Calculated properties

NaSrCdBi (F-43m) was studied in vdW-DF2, where its polycrystalline longitudinal sound velocity equals 2.556 km/s, its transverse sound velocity v$_t$ of the polycrystalline aggregate equals 1.303 km/s and its elastic Debye temperature θ$_D$ equals 134.2 K.

Within PBEsol, Sc2Ni2Si (Immm) is found to have a polycrystalline longitudinal sound velocity of 6.129 km/s, a transverse sound velocity v$_t$ of the polycrystalline aggregate of 3.025 km/s and an elastic Debye temperature θ$_D$ of 410.0 K.

TiRhAs (F-43m) was studied in PET-OMat-S (machine-learned potential), where its polycrystalline longitudinal sound velocity equals 5.212 km/s, its transverse sound velocity v$_t$ of the polycrystalline aggregate equals 2.540 km/s and its elastic Debye temperature θ$_D$ equals 329.9 K.

Ba$_2$ScVO$_6$ (Fm-3m) was studied in PET-OMAD-S (machine-learned potential), where its polycrystalline longitudinal sound velocity equals 6.888 km/s, its transverse sound velocity v$_t$ of the polycrystalline aggregate equals 4.014 km/s and its elastic Debye temperature θ$_D$ equals 566.6 K.

When MgAgSb (I-4c2) is measured, the longitudinal speed of sound is 3.36 km/s and the transverse speed of sound is 1.715 km/s. Within PET-OMAD-S (machine-learned potential), half-Heusler magnesium silver antimonide is found to have a polycrystalline longitudinal sound velocity of 3.628 km/s, a transverse sound velocity v$_t$ of the polycrystalline aggregate of 1.558 km/s and an elastic Debye temperature θ$_D$ of 185.5 K.

Within PET-OMAD-S (machine-learned potential), Si$_7$C$_5$ (P31m) is found to have a polycrystalline longitudinal sound velocity of 11.14 km/s, a transverse sound velocity v$_t$ of the polycrystalline aggregate of 6.989 km/s and an elastic Debye temperature θ$_D$ of 1011 K.

Nb$_6$TiPt (Pm-3) was studied in PET-OMat-S (machine-learned potential), where its polycrystalline longitudinal sound velocity equals 5.027 km/s, its transverse sound velocity v$_t$ of the polycrystalline aggregate equals 2.375 km/s and its elastic Debye temperature θ$_D$ equals 304.1 K.

Within SevenNet-l3i5 (machine-learned potential), TiNbMoCu (F-43m) is found to have a polycrystalline longitudinal sound velocity of 4.777 km/s, a transverse sound velocity v$_t$ of the polycrystalline aggregate of 1.506 km/s and an elastic Debye temperature θ$_D$ of 204.5 K.

LiBaSrCuO$_4$ (Pmmm) was studied in HSEsol, where its polycrystalline longitudinal sound velocity equals 5.482 km/s, its transverse sound velocity v$_t$ of the polycrystalline aggregate equals 2.917 km/s and its elastic Debye temperature θ$_D$ equals 405.7 K.

When InP (F-43m) is measured, the longitudinal speed of sound is 4.99 km/s, the transverse speed of sound is 3.1 km/s and the Debye temperature is 321 K (zincblende, 300 K). indium phosphide (InP) was studied in PBEsol, where its polycrystalline longitudinal sound velocity equals 4.768 km/s, its transverse sound velocity v$_t$ of the polycrystalline aggregate equals 2.587 km/s and its elastic Debye temperature θ$_D$ equals 292.3 K.

ScRhSe (F-43m) was studied in MACE-MPA-0 (machine-learned potential), where its polycrystalline longitudinal sound velocity equals 4.975 km/s, its transverse sound velocity v$_t$ of the polycrystalline aggregate equals 2.221 km/s and its elastic Debye temperature θ$_D$ equals 279.4 K.

Within PBEsol, In$_4$PN$_2$Sb (Pm) is found to have a polycrystalline longitudinal sound velocity of 4.218 km/s, a transverse sound velocity v$_t$ of the polycrystalline aggregate of 2.052 km/s and an elastic Debye temperature θ$_D$ of 247.5 K.

Within PBEsol, LuTi$_2$Al$_2$Ga$_2$ (Imm2) is found to have a polycrystalline longitudinal sound velocity of 5.532 km/s, a transverse sound velocity v$_t$ of the polycrystalline aggregate of 3.268 km/s and an elastic Debye temperature θ$_D$ of 418.2 K.

Ge$_3$Se$_4$O$_2$ (P1) was studied in PBEsol, where its polycrystalline longitudinal sound velocity equals 3.358 km/s, its transverse sound velocity v$_t$ of the polycrystalline aggregate equals 1.973 km/s and its elastic Debye temperature θ$_D$ equals 230.6 K.

Within PBEsol, MnOs$_2$Al$_3$ (Cmmm) is found to have a polycrystalline longitudinal sound velocity of 5.637 km/s, a transverse sound velocity v$_t$ of the polycrystalline aggregate of 3.145 km/s and an elastic Debye temperature θ$_D$ of 439.2 K.

Y2Ti3MnAl4C2 (Fmmm) was studied in PBEsol (remark: not the ground state), where its polycrystalline longitudinal sound velocity equals 6.822 km/s, its transverse sound velocity v$_t$ of the polycrystalline aggregate equals 3.926 km/s and its elastic Debye temperature θ$_D$ equals 512.9 K.